Calculated properties

At the HSE06 level, TiCu4Cd [F-43m] shows a calculated band gap of 0.00 eV. According to HSE06, Pt5Ni [P4/mmm] (spins ferromagnetic) has a calculated band gap of 0.00 eV. According to r2SCAN+SOC, Zr2InN [P6_3/mmc] (+1% uniaxial strain along [0001]) has a calculated band gap of 0.00 eV. According to PBEsol, Pt5Ni7 [C222] has a calculated band gap of 0.00 eV. At the HSE06+D3 level, C6H3Cl3 [C2/c] (at 3 GPa) shows a calculated band gap of 4.31 eV. At the HSE06 level, Y4GaScN6 [C2/m] shows a calculated band gap of 1.56 eV. As measured, unstrained BaCd2P2 (P-3m1) has a band gap of 1.46 eV (powder, photoluminescence). According to r2SCAN, BaCd2P2 [P-3m1] (-1.5% biaxial strain in the (11-20) plane) has a calculated band gap of 1.07 eV. According to B1WC, GeH3F2NOS [P-1] (at 0.5 GPa) has a calculated band gap of 6.85 eV. According to LDA, Pb2Sn2Se3Te [P4mm] has a calculated band gap of 0.41 eV. According to mBEEF, InAl3P3As [P3m1] has a calculated band gap of 2.00 eV. At the WC level, Ag2CuSbS4 [I-42m] shows a calculated band gap of 0.00 eV. At the HSE12 level, Mg5SSe4 [Immm] shows a calculated band gap of 2.97 eV. According to r2SCAN+rVV10, CrWN2 [Pmm2] (+0.8% biaxial strain in the (001) plane) has a calculated band gap of 0.00 eV. At the HSE06 level, CaH2 [Fm-3m] (+1% biaxial strain in the (001) plane, other dimensions held) shows a calculated band gap of 1.14 eV. According to HSE06, Hg4SSe2Te [R3m] (-1.5% biaxial strain in the (10-10) plane) has a calculated band gap of 0.00 eV. At the PBEsol+DMFT level, ZrTiVN4 [Cmc2_1] shows a calculated band gap of 0.00 eV. As measured, CdTe (phase not stated) at ambient pressure has a band gap of 1.44 eV (298 K, one of two polymorphs). At the AM05 level, CdTe [P63/mmc] (at 4 GPa) shows a calculated band gap of 0.00 eV. At the PBEsol level, PbCd2SnSe4 [C2] shows a calculated band gap of 0.00 eV. According to AM05, V2Al [Fmmm] has a calculated band gap of 0.00 eV. At the HSE06 level, MgIn2SiO6 [R-3] shows a calculated band gap of 3.81 eV. According to HSE06, Mn2Au4Cu3 [C2/m] has a calculated band gap of 0.00 eV. According to vdW-DF, In3BP2Sb2 [Pm] has a calculated band gap of 0.00 eV. At the PBEsol level, ZnSnS [P2_1/m] shows a calculated band gap of 0.00 eV. According to HSE06, CuSc2AlO5 [P3m1] has a calculated band gap of 1.49 eV. Measurements on unstrained CuAlS2 (chalcopyrite, I-42d) find a band gap of 3.5 eV (direct). According to HSE06, chalcopyrite CuAlS2 [I-42d] (+0.5% biaxial strain in the (001) plane) has a calculated band gap of 3.18 eV. At the revM06 level, C5H8Te3 [C2/c] shows a calculated band gap of 3.08 eV. At the MS2 level, Pb5STe4 [R-3m] (+2.25% biaxial strain in the (11-20) plane) shows a calculated band gap of 0.45 eV. According to M05-2X, LiAlO2 [P63/mmc] (at 4 GPa) has a calculated band gap of 8.77 eV. At the PBEsol level, Zn6InO8 [Fm-3m] shows a calculated band gap of 0.00 eV. According to GW (G₀W₀@HSE06), CuCdAlSe3 [Cm] (on the lattice of CuCdAlS3) has a calculated band gap of 2.01 eV. At the HSE12s level, Sc3CoGa3Ge2 [P-62m] shows a calculated band gap of 0.00 eV. At the WC level, AgCuHgGeSe4 [Ama2] (-1.2% uniaxial strain along [100]) shows a calculated band gap of 0.00 eV.